First-principles data

Formula, Space group, System, Functional, Remark, Result, measured
TaVO₅, "Pnma, orthorhombic", -, HSE06 hybrid DFT, -, computed width of the largest electronic gap close to EF 3.529 eV; computed highest occupied to lowest unoccupied eigenvalue gap 3.529 eV, -
CdSnO2, Pm, "neutral O vacancy (site 2 of 6), 24-atom cell", HSE06 hybrid DFT, -, computed width of the largest electronic gap close to EF 0.637 eV; computed highest occupied to lowest unoccupied eigenvalue gap 0.637 eV, -
RbLiO, "Pnma, orthorhombic", "S at the O position (SO), 1 in 8", HISS, -, computed width of the largest electronic gap close to EF 4.307 eV; computed highest occupied to lowest unoccupied eigenvalue gap 4.307 eV, -
K₄H₃Cl, "Cmmm, orthorhombic", "Br at the Cl position (BrCl), 1 in 8", HSE06 hybrid DFT, -, computed width of the largest electronic gap close to EF 4.689 eV; computed highest occupied to lowest unoccupied eigenvalue gap 4.689 eV, -
BaCuBiTe₃, "P1̄, triclinic", "Pb at the Bi position (PbBi), 1 in 6", HSE06 hybrid DFT, -, computed width of the largest electronic gap close to EF 1.242 eV; computed highest occupied to lowest unoccupied eigenvalue gap 0.000 eV, -
BeZnSi₂P₄, "I4̄, tetragonal", "Bi at the Zn position (BiZn), 1 in 5", DFT-LDA, -, computed width of the largest electronic gap close to EF 0.522 eV; computed highest occupied to lowest unoccupied eigenvalue gap 0.000 eV, -
SrHOI, "P6₃mc, hexagonal", "Te at the I position (TeI), 1 in 8", r2SCAN meta-GGA, -, computed width of the largest electronic gap close to EF 3.033 eV; computed highest occupied to lowest unoccupied eigenvalue gap 0.000 eV, -
RaSr₂F₆, "I4/mmm, tetragonal", -, r²SCAN50, -, computed width of the largest electronic gap close to EF 11.46 eV; computed highest occupied to lowest unoccupied eigenvalue gap 11.46 eV, -
Ga₃Al₃P₅Sb, "P3m1, trigonal", -, HSE06 hybrid DFT, -, computed width of the largest electronic gap close to EF 0.491 eV; computed highest occupied to lowest unoccupied eigenvalue gap 0.491 eV, -
fergusonite yttrium orthoniobate, "C2/c, monoclinic", "Sr at the Nb position (SrNb), 1 in 4", r²SCAN+rVV10, -, computed width of the largest electronic gap close to EF 2.380 eV; computed highest occupied to lowest unoccupied eigenvalue gap 0.000 eV, undoped YNbO4 (C2/c): optical gap = 4.4 eV (luminescence excitation spectrum)
Sn₂TiO₄, "P4₂/mbc, tetragonal", "Pd at the Sn position (PdSn), 1 in 8", r2SCAN meta-GGA, -, computed width of the largest electronic gap close to EF 0.652 eV; computed highest occupied to lowest unoccupied eigenvalue gap 0.168 eV, "Sn2TiO4 (P42/mbc): optical gap = 1.5 eV (roughly, the onset of the photovoltage, at an unstated temperature, by surface photovoltage spectroscopy, on a powder)"
Cu₂SiS₃, "Cmc2₁, orthorhombic", -, r2SCAN meta-GGA, -, computed width of the largest electronic gap close to EF 1.537 eV; computed highest occupied to lowest unoccupied eigenvalue gap 1.537 eV, Cu2SiS3 (Cc): band gap = 2.56 eV (powder)
Cd₅ZnS₃Se₃, "R3, rhombohedral", -, DD-PBE0, -, computed width of the largest electronic gap close to EF 1.802 eV; computed highest occupied to lowest unoccupied eigenvalue gap 1.802 eV, -
RbAuSe, "Cmcm, orthorhombic", "Hg at the Au position (HgAu), 1 in 8", HSE06 hybrid DFT, -, computed width of the largest electronic gap close to EF 0.906 eV; computed highest occupied to lowest unoccupied eigenvalue gap 0.906 eV; total magnetic moment per cell 1 μ_B; maximum local spin moment 0.213 μ_B, -
MgCu2GeTe4, I-42m, "As substituting for Te, 12.5% As", HSE06 hybrid DFT, -, computed width of the largest electronic gap close to EF 0.737 eV; computed highest occupied to lowest unoccupied eigenvalue gap 0.000 eV, -
SrHfV₂O₈, "P3̄m1, trigonal", -, HISS, -, computed width of the largest electronic gap close to EF 5.430 eV; computed highest occupied to lowest unoccupied eigenvalue gap 5.430 eV, -
K₃TeH, "Pm3̄m, cubic", "neutral K vacancy (VK), 40-atom cell", DD-RSH-CAM, -, computed width of the largest electronic gap close to EF 3.820 eV; total magnetic moment per cell 1 μ_B; maximum local spin moment 0.165 μ_B, -
NaBaGaF₆, "P312, trigonal", -, HSE06 hybrid DFT, -, computed width of the largest electronic gap close to EF 8.431 eV; computed highest occupied to lowest unoccupied eigenvalue gap 8.431 eV, -
SnSi₅C₆, "Cm, monoclinic", -, PBE0@PBE, -, computed width of the largest electronic gap close to EF 3.501 eV; computed highest occupied to lowest unoccupied eigenvalue gap 3.501 eV, -
tetragonal scheelite BiVO4, I41/a, "In substituting for V, 1 in 4", DFT (PBEsol), doubtful, computed width of the largest electronic gap close to EF 1.233 eV, -
manganese tungsten oxide, "Cmcm, orthorhombic", -, HSEsol, not the ground state, computed width of the largest electronic gap close to EF 3.950 eV; computed highest occupied to lowest unoccupied eigenvalue gap 3.950 eV; maximum local spin moment 4.396 μ_B, "MnWO4 (P2/c): ordered moment = 4.6 μB (for Mn, at a low temperature, by neutron powder diffraction, on a polycrystal)"
Be₂BO₃F, "R3̄c, rhombohedral", "Se at the O position (SeO), 1 in 18", DSH, -, computed width of the largest electronic gap close to EF 8.778 eV; computed highest occupied to lowest unoccupied eigenvalue gap 8.778 eV, -
ScInN₂, "C2/c, monoclinic", "Ge at the In position (GeIn), 1 in 8", HSE06 hybrid DFT, -, computed width of the largest electronic gap close to EF 1.256 eV; computed highest occupied to lowest unoccupied eigenvalue gap 0.000 eV, -
Sr3Al2P4, C2/c, -, HLE17, -, computed width of the largest electronic gap close to EF 2.083 eV; computed highest occupied to lowest unoccupied eigenvalue gap 2.083 eV, -
Rb2MnF5, P4/mmm, "neutral Mn vacancy, 32-atom cell", RS-DDH, -, computed width of the largest electronic gap close to EF 2.676 eV; computed highest occupied to lowest unoccupied eigenvalue gap 1.546 eV; total magnetic moment per cell 1 μ_B; maximum local spin moment 3.451 μ_B, -
SnSiO₃, "R3̄, rhombohedral", "neutral O vacancy (VO), 30-atom cell", DFT (PBEsol), -, computed width of the largest electronic gap close to EF 0.990 eV; computed highest occupied to lowest unoccupied eigenvalue gap 0.990 eV, -
AgMnInTe3, P1, "I substituting for Te (next to 1 Ag, 1 In and 2 Mn), 1 in 18", DFT-LDA, "doubtful: the moment doesn't fit the electron count, so bands are partly filled on this k-mesh", computed width of the largest electronic gap close to EF 0.210 eV; computed highest occupied to lowest unoccupied eigenvalue gap 0.000 eV, -
Cd₃S₂Te, "Fdd2, orthorhombic", "Cl at the S position (ClS) (site 3 of 3), 1 in 8", HSE06 hybrid DFT, -, computed width of the largest electronic gap close to EF 1.354 eV; computed highest occupied to lowest unoccupied eigenvalue gap 0.000 eV, -
Ba₂LaTaO₆, "C2/m, monoclinic", "In at the Ta position (InTa), 1 in 4", r2SCAN meta-GGA, -, computed width of the largest electronic gap close to EF 3.418 eV; computed highest occupied to lowest unoccupied eigenvalue gap 0.000 eV, -
Hf₃VO₈, "C2/m, monoclinic", "neutral O vacancy (Vac_O) (site 1 of 3), 36-atom cell", HSE06 hybrid DFT, doubtful: the result may owe much to the strain of another method's geometry, computed width of the largest electronic gap close to EF 1.489 eV; computed highest occupied to lowest unoccupied eigenvalue gap 0.777 eV, -
Na₂NiO₂, "Cmc2₁, orthorhombic", "neutral Ni vacancy (VNi), 30-atom cell", HSE06 hybrid DFT, doubtful, computed width of the largest electronic gap close to EF 1.255 eV, -
BaAg₂SiSe₂Te₂, "C2, monoclinic", "neutral Si-on-Te antisite (SiTe), 32-atom cell", HSE06 hybrid DFT, -, computed width of the largest electronic gap close to EF 0.949 eV; computed highest occupied to lowest unoccupied eigenvalue gap 0.000 eV, -